DFT-PBE gives zinc-blende GaP (+1.2% isotropic strain within the (001) plane) a density ρ of 3.957 g/cc, a mean NN distance of 2.394 Å, a shortest bond length from P to its first coordination sphere of 2.394 Å, a maximum first-shell P–neighbour separation r<sub>max</sub> of 2.394 Å and a strain component in the direction normal to (001) of -1.009 %. When unstrained GaP (cubic -43m, F-43m) is measured, the density is 4.13 g/cm³.
DFT-PBE gives trigonal In<sub>2</sub>BAs<sub>3</sub> (space group P3m1) a density ρ of 5.303 g/cc, a mean NN distance of 2.387 Å, a unit cell dimension a of 4.067 Å, a lattice constant c of 10.17 Å and an average In-site bond length (4 nearest neighbors) of 2.607 Å.
DFT-PBEsol gives cubic BaTiO3 (space group Pm-3m) a density ρ of 6.122 g/cc, a mean NN distance of 2.157 Å, a unit cell dimension a of 3.984 Å and an average Ba-site bond length (12 nearest neighbors) of 2.817 Å. When it is measured, the density is 6.017 g/cm³ (cubic, above 393 K) and a = 4.01 Å (cubic perovskite, just above 120 C).
DFT (LDA) gives rhombohedral ZnAl<sub>7</sub> (space group R-3m) a density ρ of 3.399 g/cc, a mean NN distance of 2.773 Å, a unit cell dimension a of 2.813 Å, a lattice constant c of 54.36 Å and an average Zn-site bond length (12 nearest neighbors) of 2.762 Å.
DFT-PBEsol predicts that cubic perovskite BaFeO<sub>3</sub> has a density ρ of 6.813 g/cc, a mean NN distance of 2.105 Å, a unit cell dimension a of 3.888 Å and an average Ba-site bond length (12 nearest neighbors) of 2.749 Å. In the lab, it shows a = 3.97 Å (cubic perovskite, powder). In the lab, BaFeO3 (perovskite type) shows a density of 6.303 g/cm³ (X-ray cell volume).
DFT-PBEsol gives antifluorite Li<sub>2</sub>S a density ρ of 1.688 g/cc, a mean NN distance of 2.449 Å, a unit cell dimension a of 5.655 Å and an average Li-site bond length (4 nearest neighbors) of 2.449 Å. Measurements on it find a density of 1.64 g/cm³ and a = 5.71 Å (fluorite, X-ray diffraction).
DFT-PBE predicts that tetragonal CaPbZr<sub>2</sub>O<sub>6</sub> (space group P4/mmm) has a density ρ of 6.064 g/cc, a mean NN distance of 2.240 Å, a unit cell dimension a of 4.158 Å, a lattice constant c of 8.326 Å and an average Zr-site bond length (6 nearest neighbors) of 2.080 Å.
DFT-PBEsol gives cubic ordered Zr<sub>0.75</sub>Hf<sub>0.25</sub>O<sub>2</sub> (space group P-43m) a density ρ of 7.337 g/cc, a mean NN distance of 2.084 Å, a unit cell dimension a of 5.083 Å and an average Hf-site bond length (4 nearest neighbors) of 2.012 Å.
DFT-PBEsol gives tetragonal Ag<sub>2</sub>MnSnS<sub>4</sub> (space group I-42m) a density ρ of 4.759 g/cc, a mean NN distance of 2.410 Å, a unit cell dimension a of 5.565 Å, a lattice constant c of 11.66 Å and an average Ag-site bond length (4 nearest neighbors) of 2.495 Å. When Ag2MnSnS4 (orthorhombic) is measured, the density is 4.55 g/cm³ (from X-ray cell).
DFT-PBEsol predicts that trigonal Cd<sub>3</sub>Hg<sub>3</sub>SSe<sub>5</sub> (space group P3m1) has a density ρ of 6.737 g/cc, a mean NN distance of 2.621 Å, a unit cell dimension a of 4.296 Å, a lattice constant c of 21.06 Å and an average Hg-site bond length (4 nearest neighbors) of 2.642 Å.
DFT-PBE gives AgNiAl3 (space group P3m1) a density ρ of 5.199 g/cc, a mean NN distance of 2.494 Å, a unit cell dimension a of 4.210 Å, a lattice constant c of 5.152 Å and an average Ag-site bond length (11 nearest neighbors) of 2.732 Å.
DFT-PBE predicts that face-centered cubic Co (AFM, alternating (001) planes) has a density ρ of 9.536 g/cc and a mean NN distance of 2.439 Å. Experiment gives Co (α, fcc, Fm-3m) a density of 8.7 g/cm³ (high-temperature phase).
DFT-PBE predicts that tetragonal SiTi (space group I-4m2) has a density ρ of 3.943 g/cc, a mean NN distance of 2.516 Å, a unit cell dimension a of 4.843 Å, a lattice constant c of 2.728 Å and an average Ti-site bond length (6 nearest neighbors) of 2.586 Å. In experiments on SiTi (Pnma), the density is 4.32 g/cm³ (X-ray).
DFT-PBEsol predicts that hexagonal Sb<sub>2</sub>Se<sub>3</sub> (space group P6<sub>1</sub>) has a density ρ of 5.276 g/cc, a mean NN distance of 2.619 Å, a unit cell dimension a of 7.635 Å, a lattice constant c of 17.97 Å and a mean first-shell distance at the Sb site of 2.805 Å. Measurements on Sb2Se3 (orthorhombic, Pnma) find a density of 5.81 g/cm³ (298 K).
PBE+D3(BJ) gives PbWN2Se2 (space group P4mm) a density ρ of 8.111 g/cc, a mean NN distance of 2.287 Å, a unit cell dimension a of 3.909 Å, a lattice constant c of 7.733 Å and an average Pb-site bond length (4 nearest neighbors) of 2.473 Å.
DFT-PBE gives KLaRu2Se6 (space group P4/mmm) a density ρ of 5.848 g/cc, a mean NN distance of 2.653 Å, a unit cell dimension a of 4.876 Å, a lattice constant c of 10.20 Å and an average Se-site bond length (2 nearest neighbors) of 2.540 Å.